First-principles data

Crystal, Symmetry, Case, Theory, Result, expt.
KSrCO3F, P-6m2, "+1.5% uniaxial strain along [0001], other dimensions held", GGA-PBEsol, low-frequency dielectric constant 12, -
W4S3Se5, P3m1, +2% biaxial strain in the (0001) plane, PBE+D3(BJ), length of lattice vector a 3.293 Å; c-axis length 24.90 Å; D_calc 8.709 g/cm^3; average nearest-neighbor distance 2.495 Å; shortest center-to-vertex distance in the Se coordination polyhedron 2.536 Å; longest Se bond length in the first coordination shell 2.544 Å, -
Fe2Co3Ni3, P4mm, uniaxial [001] strain of +0.5%, GGA-PBEsol, calculated band gap 0.0 eV, -
ordered Ge0.125Si0.875, P-43m, -, r²SCAN, formation energy from the elements 0.0 eV/atom, -
Cu3Sn, P63/mmc, under 3 GPa, GGA-PBE, D_calc 8.991 g/cm^3; average nearest-neighbor distance 2.630 Å; closest interatomic contact involving tin 2.736 Å, "Cu3Sn (orthorhombic Cu3Ti type, Pmmn) at ambient pressure: density = 8.9 g/cm³"
zinc-blende GaAs, F-43m, -, DFT-LDA, "isotropic Poisson ratio (VRH) 0.241; theoretical Vickers hardness (H_v, empirical model) 6.936 GPa; longitudinal sound speed in the polycrystalline material 4.991 km s⁻¹; shear sound speed (polycrystalline) 2.914 km s⁻¹; Debye temperature derived from elastic moduli 342.4 K", "Poisson's ratio = 0.24, Vickers hardness = 6.8 GPa (load 0.5 N, 295 K), longitudinal speed of sound = 5.24 km/s, transverse speed of sound = 3.35 km/s (single crystal, 300 K, piezoelectrically active shear mode), Debye temperature = 344 K (zincblende, 300 K)"
NaBaZrBiO6, I-4m2, -, r²SCAN, length of lattice vector a 5.892 Å; c-axis length 8.331 Å; D_calc 6.391 g/cm^3; average nearest-neighbor distance 2.253 Å, -
TiAl3-type NbGa3, -, under 5 GPa, GGA-PBE, DOS within ~0.2 eV of E_F 0.158 states/eV per atom; average Fermi velocity 3.486 10⁵ m/s, -